{"formula": "K2CdSiSe4", "sg": "I-4", "xc": "rev-vdW-DF2", "volume per atom [Å³ per atom]": 30.0}
{"formula": "Cr2Ru5Ir", "sg": "I4/mmm", "xc": "PET-OMat-S (machine-learned potential)", "remark": "not the ground state", "Debye temperature from elastic constants [K]": 478.1}
{"formula": "W5GeSi4", "sg": "P4/mmm", "xc": "vdW-DF-cx", "remark": "doubtful: it includes the strain energy of another functional's geometry", "formation energy from the elements [eV/atom]": 0.15}
{"formula": "AlGaSrS4", "sg": "P4/nbm", "xc": "GGA-PBEsol", "volume per atom [Å³ per atom]": 22.9}
{"formula": "Ga2MnS2O2", "sg": "C2", "xc": "LDA", "remark": "not the ground state", "volume per atom [Å³ per atom]": 16.2}
{"formula": "K4SeTe", "sg": "R-3m", "case": "lattice parameters set to Rb4SeTe values", "xc": "r²SCAN", "mean NN distance [Å]": 3.534, "mean first-shell distance ⟨R⟩ for the K site [Å]": 3.809}
{"formula": "HgZnSeTe", "sg": "P3m1", "case": "+3% (001) biaxial strain", "xc": "r²SCAN", "strain perpendicular to the (001) plane [%]": -1.917}
{"formula": "Pd2K4SO5", "sg": "Cm", "xc": "GGA-PBEsol", "Debye temperature from elastic constants [K]": 295.2}
{"formula": "AuSCl", "sg": "P-1", "xc": "r2SCAN+rVV10", "calculated smallest direct gap [eV]": 0.741}
{"formula": "Al4CuIr3", "sg": "P4/mmm", "xc": "HSE", "remark": "doubtful: it includes the strain energy of another functional's geometry", "formation energy from the elements [eV/atom]": -0.92}
{"formula": "Sn2PbZnP3Sb", "sg": "P1", "case": "-1% (100) biaxial strain", "xc": "HSE", "calculated smallest direct gap [eV]": 1.093}
{"formula": "HfRh2Zn", "sg": "P4/mmm", "xc": "r²SCAN", "e-ph resistivity at room temperature (I ∥ ab) [μΩ·cm]": 13.99, "phonon resistivity ρph parallel to c at room temperature [μΩ·cm]": 10.50, "e-ph coupling constant": 0.093, "electron mean free path λ (300 K) [nm]": 32.67}
{"formula": "AlGa2Zr", "sg": "P4/mmm", "xc": "HSE", "lowest zone-center optical phonon frequency (negative if imaginary) [cm-1]": 123.0}
{"formula": "AlIn2Ga2N5", "sg": "R-3m", "xc": "WC", "calculated smallest direct gap [eV]": 1.375}
{"formula": "cesium sodium yttrium chloride", "sg": "Fm-3m", "xc": "GGA-PBEsol", "remark": "without LO-TO splitting", "highest phonon wavenumber at q = 0 (without LO–TO splitting) [cm-1]": 284, "observed": "highest zone-centre phonon = 285 cm⁻¹ (Raman spectroscopy)"}
{"formula": "L21 GaNi2V", "xc": "GGA-PBEsol", "volume per atom [Å³ per atom]": 11.7, "observed": "volume = 12.23 Å³/atom (diffraction)"}
{"formula": "CsCdBiBr6", "sg": "P312", "xc": "SevenNet-0 (machine-learned potential)", "volume per atom [Å³ per atom]": 43.5}
{"formula": "ZnVCaF6", "sg": "P312", "case": "+3.6% (0001) biaxial strain, out-of-plane dimension fixed", "xc": "HSE", "mean NN distance [Å]": 2.118, "shortest bond length from Ca to its first coordination sphere [Å]": 2.365, "maximum first-shell Ca–neighbour separation r_max [Å]": 2.365}
{"formula": "CrW3", "sg": "Cmmm", "xc": "SevenNet-l3i5 (machine-learned potential)", "remark": "without LO-TO splitting", "highest phonon wavenumber at q = 0 (without LO–TO splitting) [cm-1]": 267}
{"formula": "Ru7Ir", "sg": "Cmm2", "xc": "HISS", "density of states within about 0.2 eV of the Fermi energy [states/eV per atom]": 0.633}
{"formula": "NiIrW2", "sg": "Pmm2", "case": "ε_[100] = +1.5%, uniaxial", "xc": "r2SCAN+SOC", "density of states within about 0.2 eV of the Fermi energy [states/eV per atom]": 0.627, "average vF [10⁵ m/s]": 4.182, "strain energy [meV/atom]": 4.524, "σ (uniaxial, tension positive) [GPa]": 6.760}
{"formula": "YNiCdSi2", "sg": "I-4m2", "xc": "MACE-MPA-0 (machine-learned potential)", "volume per atom [Å³ per atom]": 17.6}
{"formula": "Ga3InP2As2", "sg": "R3m", "xc": "r2SCAN+SOC", "calculated smallest direct gap [eV]": 0.526}
{"formula": "ZnMg3O4", "sg": "P3m1", "xc": "GGA-PBEsol", "formation energy from the elements [eV/atom]": -2.36}
{"formula": "MgAl2HfO6", "sg": "R3", "xc": "EV93", "average electron effective mass [m0]": 0.87}
{"formula": "HgMg7O8", "sg": "Pmmm", "xc": "DD-r2SCANH", "calculated energy gap [eV]": 4.06}
{"formula": "δ-tungsten mononitride", "case": "[0001]–[1-100] shear strain: +0.75%", "xc": "r²SCAN", "lowest zone-center optical phonon frequency (negative if imaginary) [cm-1]": 463.0}
{"formula": "Zn6SeSTe4", "sg": "I222", "case": "-0.8% (010) biaxial strain", "xc": "PET-OMat-S+D3(BJ) (machine-learned potential)", "lowest zone-center optical phonon frequency (negative if imaginary) [cm-1]": 51.20}
{"formula": "Si4C3Ge", "sg": "I-42m", "case": "ε_[110] = -0.5%, uniaxial", "xc": "PET-OMat-S (machine-learned potential)", "volume per atom [Å³ per atom]": 12.7}
{"formula": "Ba2YAg5S6", "sg": "C2/m", "case": "+0.5% biaxial strain in the (010) plane", "xc": "r2SCAN0", "calculated smallest direct gap [eV]": 3.204}
{"formula": "Cu4ScIn", "sg": "F-43m", "xc": "GGA-PBEsol", "volume per atom [Å³ per atom]": 14.1}
{"formula": "ditungsten nitride", "sg": "P63/mmc", "case": "+4.5% (10-10) biaxial strain, out-of-plane dimension fixed", "xc": "GGA-PBEsol", "lowest zone-center optical phonon frequency (negative if imaginary) [cm-1]": 47.12}